Calculated properties

crystal	symmetry	system	functional	remark	result	observed
TiTa3C4	Pm-3m	-	r²SCAN	-	rigidity modulus 233 GPa; modulus of elasticity 564 GPa	-
Cu2CdSnTe2Se2	Fmm2	-	r²SCAN+rVV10	-	net magnetic moment μ 0.00 Bohr magnetons per atom	-
Pd12GaBi3	P4/mmm	-	r²SCAN	-	mean atomic volume 16.6 Å³ per atom	-
Ag2ZnSnSeS3	Cm	neutral vacant Se site, Se-rich conditions	r²SCANh	-	ΔEf 1.63 eV	-
WMo	Fd-3m	B at an interstitial site	r²SCAN	-	binding energy of an extra boron atom to the host lattice -1.90 eV; excess volume of the cell with one added B atom over the pristine cell 10.2 Å³; change in the cell's net magnetic moment due to a single boron interstitial 0.00 μ_B	-
Sr2BeP2	Cmc21	-	HSE	-	net magnetic moment μ 0.00 Bohr magnetons per atom	-
Ti2Cr3Si (20-23)	P63/mmc	treated as non-magnetic	r²SCAN	-	surface energy γ 2.90 J/m²	-
Fe3Pd (210)	Fm-3m	-	r²SCAN	-	surface energy γ 2.18 J/m²	-
Ge5As2Te8	P-3m1	-	r²SCAN+D4	-	mean atomic volume 26.9 Å³ per atom	-
FePd4	P4/mmm	-	r²SCAN	-	calculated density 11.03 g cm⁻³; formation energy with respect to competing phases 14 meV atom⁻¹; crystal binding energy relative to isolated atoms 4.35 eV/atom; N(EF) 0.66 per eV per atom	-
Sc2PtSi	Amm2	-	r²SCAN, for its lowest face	-	surface energy γ 1.17 J/m²; Φ 3.35 eV	-
Y7Cu2Te2	Imm2	-	r²SCAN+rVV10	-	rigidity modulus 32 GPa; modulus of elasticity 82 GPa	-
ScZr3	Pm-3m	-	r²SCAN+rVV10	-	elongation of the equilibrium morphology 1; flatness of the crystal's equilibrium form 1; average surface energy of the equilibrium crystal shape 1.716 J/m²; energy of formation for a particle 5 nanometres in size 0.371 eV/atom; equilibrium crystal shape (ECS) sphericity Ψ 0.97	-
MgCdSe2	P-4m2	-	r²SCAN with spin-orbit coupling	-	split-off energy Δ0 at the VBM in r²SCAN 0.360 eV; r²SCAN spin-splitting energy ΔE at the VBM 0.000 meV; r2SCAN k-linear spin-splitting coefficient at the VBM 0.02 eV Å; Rashba character of the spin texture around the valence band maximum in r²SCAN 0.00 %; spin splitting at the bottom of the conduction band with the r2SCAN meta-GGA 0.000 meV	-
TmPtGa5	P4/mmm	(112) surface	RPBE	on (112), next to Pt	DFT-RPBE H2 dissociation barrier relative to the adsorbed molecule 0.54 eV; transition-state energy ETS for dissociative adsorption of H2 with the RPBE functional 0.46 eV; dissociative chemisorption energy of H2 with fragments on neighbouring sites at the RPBE level 0.13 eV	-
La36W5SeO72	P-1	-	r²SCAN	-	formation energy from the elements -3.44 eV/atom	-
V5SiC2	I4/mcm	-	r²SCAN	-	net magnetic moment μ 0.00 Bohr magnetons per atom	-
FeTiSbO6	P42nm	-	HSE	-	net magnetic moment μ 0.00 Bohr magnetons per atom	-
Hf15HgC8N8	P1	-	r²SCAN	-	compression modulus 250 GPa	-
V2O3(SO4)2	C2/c	-	r²SCAN	-	calculated density 3.04 g cm⁻³; formation energy with respect to competing phases 6 meV atom⁻¹; crystal binding energy relative to isolated atoms 4.95 eV/atom	-
α-quartz SiO2	P3121	-	HSE	-	calculated Eg^dir 8.08 eV	SiO2 (P42/mnm): optical gap 8.75 eV (single crystal, 290 K, optical absorption threshold)
Ir3Si4	Pnma	-	r²SCAN	-	elongation of the equilibrium morphology 1.13; flatness of the crystal's equilibrium form 1.08; relative area of the most exposed facet family in the Wulff construction 37 %; average surface energy of the equilibrium crystal shape 1.79 J/m²; energy of formation for a particle 5 nanometres in size -0.498 eV/atom; equilibrium crystal shape (ECS) sphericity Ψ 0.93	-
scheelite-type hafnium germanate	-	Mn incorporated on the Ge sublattice	r²SCAN, against HSE06's band edges	-	donor transition level below the conduction band minimum 4.64 eV; acceptor ionization energy 2.78 eV; ionization energy of the deepest defect level, measured from the nearer band edge 2.78 eV; defect luminescence band maximum 2.17 eV; classical capture barrier 0.94 eV	-
ZrSnS3	Pnma	-	r²SCAN+rVV10	-	calculated density 4.24 g cm⁻³; formation energy with respect to competing phases -15 meV atom⁻¹; crystal binding energy relative to isolated atoms 5.04 eV/atom	density 4.302 g/cm³ (orthorhombic, calculated from X-ray cell)